DFT results

According to r2SCAN, the neutral platinum vacancy (V_Pt) (site 3 of 3) in a sheet of Pt4SSe7 (supercell size: 24 atoms) has a computed widest band gap in the vicinity of the Fermi level of 0.273 eV and a computed energy separation between the highest filled and lowest empty states of 0.273 eV.

According to PW91, the neutral boron vacancy (V_B) in CsRbB2C14 in #8 (supercell size: 36 atoms) has a computed widest band gap in the vicinity of the Fermi level of 1.086 eV and a computed energy separation between the highest filled and lowest empty states of 1.086 eV.

At the HSE06@PBE level, B2TaNbO8 in #119 shows a computed widest band gap in the vicinity of the Fermi level of 4.984 eV and a computed energy separation between the highest filled and lowest empty states of 4.984 eV.

At the PBE+D3(BJ) level, neutral lithium at an interstitial site (Li_i) in SeS2 in #5 (supercell size: 24 atoms) (remark: doubtful: the k-points may have missed a band edge, or a crossing of bands) shows a computed widest band gap in the vicinity of the Fermi level of 0.330 eV.

At the PBE level, the neutral zirconium vacancy (V_Zr) in HfGeZr2S8 in #111 (supercell size: 24 atoms) shows a computed widest band gap in the vicinity of the Fermi level of 0.965 eV and a computed energy separation between the highest filled and lowest empty states of 0.000 eV.

According to PBE0@PBE, SnGeSi2C4 in #6 has a computed widest band gap in the vicinity of the Fermi level of 2.379 eV and a computed energy separation between the highest filled and lowest empty states of 2.379 eV.

According to HSE06, the neutral silver vacancy (V_Ag) in ReAg2Cl6 in #148 (supercell size: 36 atoms) (remark: not the ground state) has a computed widest band gap in the vicinity of the Fermi level of 1.913 eV, a net magnetic moment of the simulation cell (spin only) of 11 μ_B and a maximum spin magnetic moment on a single atom of 2.593 μ_B.

According to HSE06@PBE, HfNF in F-43m has a computed widest band gap in the vicinity of the Fermi level of 5.549 eV and a computed energy separation between the highest filled and lowest empty states of 5.549 eV.

At the GFN1-xTB (tight binding) level, W2Mo2S3Se5 in #156 shows a computed widest band gap in the vicinity of the Fermi level of 0.755 eV and a computed energy separation between the highest filled and lowest empty states of 0.755 eV.

According to PBE+D4, a neutral oxygen self-interstitial (O_i) in Bi2O2Se in #139 (supercell size: 25 atoms) has a computed widest band gap in the vicinity of the Fermi level of 0.375 eV and a computed energy separation between the highest filled and lowest empty states of 0.375 eV.

At the HSE06@PBE level, chlorine-site selenium (Se_Cl) in alpha-MgCl2 in #166 (doped with 6.25% selenium and biaxially strained by +2% in the (0001) plane) shows a computed widest band gap in the vicinity of the Fermi level of 3.725 eV, a computed energy separation between the highest filled and lowest empty states of 1.324 eV, a net magnetic moment of the simulation cell (spin only) of 1 μ_B and a maximum spin magnetic moment on a single atom of 0.338 μ_B. Experimentally, undoped MgCl2 (R-3m) has a band gap of 9.2 eV.

At the HSE06@PBE level, Ge2Sb4SeTe7 in #1 shows a computed widest band gap in the vicinity of the Fermi level of 0.438 eV and a computed energy separation between the highest filled and lowest empty states of 0.438 eV.

At the HSE06@PBE level, a neutral sodium antisite on the rubidium site (Na_Rb) in RbNaH2O2 in #6 (supercell size: 48 atoms) shows a computed widest band gap in the vicinity of the Fermi level of 4.245 eV and a computed energy separation between the highest filled and lowest empty states of 4.245 eV.

At the HSE06 level, LiMnO2 in #13 shows a computed widest band gap in the vicinity of the Fermi level of 3.398 eV, a computed energy separation between the highest filled and lowest empty states of 3.398 eV and a maximum spin magnetic moment on a single atom of 3.704 μ_B. Experiment gives LiMnO2 (Pmmn) an ordered moment of 3.69 μB (for Mn, 11 K, neutron powder diffraction).

According to PBEsol+D3, chalcopyrite CdGeP2 in #122 has a computed widest band gap in the vicinity of the Fermi level of 0.875 eV and a computed energy separation between the highest filled and lowest empty states of 0.875 eV. When it is measured, the band gap is 1.72 eV (chalcopyrite, 298 K, direct).

According to HSE06, TiSnS3Se in P3m1 has a computed widest band gap in the vicinity of the Fermi level of 0.680 eV and a computed energy separation between the highest filled and lowest empty states of 0.680 eV.